{"compound": "tetragonal BaPtN", "space_group": "P42/mmc", "method": "r2SCAN meta-GGA", "volume per atom [Å³ per atom]": 21.0}
{"compound": "La3Cu4P4O2", "space_group": "I4/mmm", "method": "r2SCAN meta-GGA", "volume per atom [Å³ per atom]": 16.9}
{"compound": "orthorhombic ReGaSi", "space_group": "Cmcm", "method": "r²SCAN+rVV10", "volume per atom [Å³ per atom]": 13.5}
{"compound": "cubic Ba2BiPtO6", "space_group": "Fm-3m", "method": "r2SCAN meta-GGA", "volume per atom [Å³ per atom]": 15.1}
{"compound": "orthorhombic BaPd2Al5", "space_group": "Immm", "method": "DFT (PBEsol)", "volume per atom [Å³ per atom]": 19.4}
{"compound": "rhombohedral Bi2Te2S", "space_group": "R3m", "experiment": "Bi2Te2S (R-3m): volume 32.29 Å³/atom (diffraction)", "method": "HSE06+D3", "volume per atom [Å³ per atom]": 29.9}
{"compound": "hexagonal PtCuBe5", "space_group": "P-6m2", "method": "r2SCAN meta-GGA", "volume per atom [Å³ per atom]": 9.6}
{"compound": "Tl3MoO4(HTeO3)·2H2O", "space_group": "P-1", "method": "r²SCAN+rVV10", "volume per atom [Å³ per atom]": 14.7}